First-principles data

- tetragonal CuBa2Si2O7 (P-421m, No. 113), under 6 GPa pressure: HSE06 largest spin moment on one atom 0.780 μB
- tetragonal europium hydride chloride (P4/nmm, No. 129), under uniaxial strain of -0.5% in the [110] direction: PBEsol+U largest spin moment on one atom 6.774 μB
- CsRb2MnO4 (I-42m): SCAN largest spin moment on one atom 1.630 μB
- tetragonal SnMnLi2Se4 (I-4, No. 82), +3% biaxial strain parallel to (110), zero out-of-plane strain: r2SCAN largest spin moment on one atom 4.397 μB, energy relative to the unstrained cell 10.93 meV/atom, mean in-plane stress, positive in tension 2.184 GPa
- tetragonal NpOSe (P4/nmm, No. 129), under uniaxial strain of +0.8% in the [100] direction: HSE06 (remark: doubtful: the cells may be in different spin or electronic states, so their differences needn't come from the stated change) largest spin moment on one atom 3.098 μB
- LiRuPb2O6 (R3): r2SCAN (remark: doubtful: two programs disagree under PBEsol) largest spin moment on one atom 1.422 μB
- HfTiBr6 (P-31m), +4.5% biaxial strain in the (11-20) plane: rev-vdW-DF2 (remark: doubtful: the k-mesh, or the interpolation on it, may be too coarse) largest spin moment on one atom 0.554 μB
- MnSnS3 (P21/m), spins alternating (010) planes: rev-vdW-DF2 largest spin moment on one atom 3.519 μB, energy relative to the ferromagnetic start -94.47 meV per Mn atom
- CrNi7 (P4/mmm): HLE17 (remark: doubtful) largest spin moment on one atom 3.447 μB
- CrBiS2 (R-3m): HSE06 largest spin moment on one atom 2.957 μB
- rhombohedral CdMn3O4 (R-3m, No. 166): PBEsol+SOC largest spin moment on one atom 4.336 μB, largest orbital moment on one atom, in size 0.002 μB
- tetragonal AlAg6Co (P4/mmm, No. 123): PBEsol (remark: not the ground state) largest spin moment on one atom 1.630 μB
- rhombohedral CoBaS2O8 (R-3, No. 148): r2SCAN largest spin moment on one atom 2.738 μB
- orthorhombic VPbS3 (Cmc21, No. 36): HSE06 largest spin moment on one atom 1.086 μB
- monoclinic FeLiI4 (P2/m, No. 10): HSE06 largest spin moment on one atom 3.900 μB
- trigonal GaMnInCl6 (P312, No. 149), ferromagnetic (10-11) planes stacked antiferromagnetically: r2SCAN largest spin moment on one atom 4.492 μB
- orthorhombic NiInLi2F8 (Cmmm, No. 65), under 9 GPa pressure: HSE12 largest spin moment on one atom 0.900 μB
- tetragonal InPt2Cr (P4/mmm, No. 123), +2.4% biaxial strain parallel to (001), zero out-of-plane strain: SCAN largest spin moment on one atom 3.766 μB
- K2CuC2O6 (Fdd2): LDA+U largest spin moment on one atom 0.614 μB
- HgCr2O4 (I41/amd), -3% biaxial strain in the (100) plane, other dimensions held: PBEsol largest spin moment on one atom 2.267 μB, energy relative to the unstrained cell 25.91 meV/atom, mean in-plane stress, positive in tension -12.79 GPa; vs experiment: HgCr2O4 (Fd-3m): ordered moment 1.74 μB (for Cr, assuming a single magnetic phase, at a low temperature, by neutron diffraction, on a polycrystal)
- orthorhombic MnCa2O3 (Immm, No. 71): r2SCAN+rVV10 largest spin moment on one atom 4.491 μB
- tetragonal VGaCu2S4 (I-4, No. 82): revTPSS largest spin moment on one atom 1.800 μB
- monoclinic americium(II) iodide (P21/c, No. 14): r2SCAN largest spin moment on one atom 6.754 μB
- Zr2VNi4Si4 (Imm2): HSE06 largest spin moment on one atom 1.791 μB
- rhombohedral lanthanum ferrite (R-3c, No. 167), collinear uudd ordering: r2SCAN largest spin moment on one atom 4.035 μB; vs experiment: LaFeO3 (Pnma): ordered moment 4.65 μB (for Fe, 43 K, neutron powder diffraction)
- LuVO3 (Pnma), at 15 GPa: HSE06 largest spin moment on one atom 1.839 μB; vs experiment: LuVO3 (distorted perovskite, Pnma) at ambient pressure: ordered moment 1.18 μB (for V, 4.2 K, neutron diffraction)
- tetragonal MnRb2H4 (I4/mmm, No. 139): r2SCAN (remark: not the ground state; doubtful: it relaxed to a cell whose proportions differ from the given one's by over 8%) largest spin moment on one atom 4.443 μB
- trigonal RhNiKCl6 (P-31m, No. 162): r2SCAN largest spin moment on one atom 1.479 μB
- CaRuNi3O8 (R-3m), on the lattice of BaRuNi3O8: r2SCAN largest spin moment on one atom 1.957 μB
- tetragonal CrUBa2O6 (P4/mmm, No. 123), P4/mmm chemical order, 33% hetero-pairs: mTASK largest spin moment on one atom 3.064 μB
- rhombohedral GaNi2BiO6 (R3, No. 146), (11-20)-plane biaxial strain: -1.2%: HSE06 largest spin moment on one atom 1.696 μB, energy relative to the unstrained cell 2.460 meV/atom, mean in-plane stress, positive in tension -3.170 GPa
- trigonal Ti2RuO6 (P312, No. 149), (0001)-plane biaxial strain: -1.5%: HSE06 largest spin moment on one atom 1.424 μB